Calculated properties

Compound; Space group; Case; Functional; Remark; Result; measured
ordered HgS0.25Se0.25Te0.5; #6; -; B3PW91; doubtful: the k-mesh, or the interpolation on it, may be too coarse; theoretical band gap 0.53 eV; -
ordered Si0.5Ge0.5; #156; -; GFN1-xTB (tight binding); -; V/N 23.2 A^3/atom; -
ordered WS1.75Se0.25; #156; -; PET-OMat-S+D3(BJ) (machine-learned potential); -; V/N 17.9 A^3/atom; -
Ge2Bi2Te5; #160; -; rSCAN; -; theoretical lowest direct bandgap 0.400 eV; -
ThFe2; #227; NM calculation; DFT (PBEsol); -; V/N 15.2 A^3/atom; ThFe2 (I4/mmm): volume 26.69 Å³/atom (diffraction)
fluorite TiO2; #225; -; GFN1-xTB (tight binding); -; energy relative to the Pnma phase 242.2 meV/atom; -
ordered Ta0.25Nb0.75P; #5; -; PET-OMAD-S (machine-learned potential); -; ΔHf -1.08 eV atom⁻¹; -
ordered Si0.5Ge0.25Sn0.25; #115; -3% strain along [001], no Poisson relaxation; HSE06@PBE; -; theoretical lowest direct bandgap 0.638 eV; -
ordered Sn0.5Ge0.5O2; #65; biaxially strained by +2% in the (001) plane; DFT (LDA); -; V/N 10.7 A^3/atom; -
ordered AlP0.25As0.5Sb0.25; #6; -; DFT (PBE); -; theoretical band gap 0.73 eV; -
MnFeCoNi5; Pmm2; -; DFT (PBEsol); -; V/N 10.7 A^3/atom; -
Al3As2Sb; #156; -; DFT (PBE); -; "isotropic aggregate VS 3.036 km/s; Debye temperature from elastic constants 340.2 K"; -